Q: What does HSE06@PBE give for ordered ZnS0.5Se0.5 (Cm) (uniaxial strain ε = -0.5% along [100])?
A: The calculated electronic band gap is 2.74 eV.

Task: estimate the rVV10 result for C8H5ClN4 (P-1) (at 3 GPa).
Answer: calculated electronic band gap 2.28 eV

Task: estimate the DFT-r2SCAN result for carbon disulphide (P4_2/mnm) (P = 0.5 GPa).
Answer: calculated electronic band gap 2.95 eV

In experiments on unstrained Ba3In2O6 (tetragonal, I4/mmm), the band gap is 2.8 eV (powder).
Q: What does DFT-HSE06 give for Ba3In2O6 (I4/mmm) (under uniaxial strain of +1.5% in the [100] direction, other dimensions fixed)?
A: The calculated electronic band gap is 2.05 eV.

Task: estimate the PBE0-1/3 result for CaSbSe3 (R-3).
Answer: calculated electronic band gap 3.36 eV

Task: estimate the DFT-r2SCAN result for V2Au (C2/m) ((100)-plane biaxial strain: -0.5%).
Answer: calculated electronic band gap 0.00 eV

In the lab, HgSe (F-43m) shows a band gap of 0.0 eV (zero-gap material).
Q: What does sX-LDA give for NaCl-type mercuric selenide?
A: The calculated electronic band gap is 0.00 eV.

Q: What does r2SCAN0 give for Bi6O8S (R-3)?
A: The calculated electronic band gap is 3.69 eV.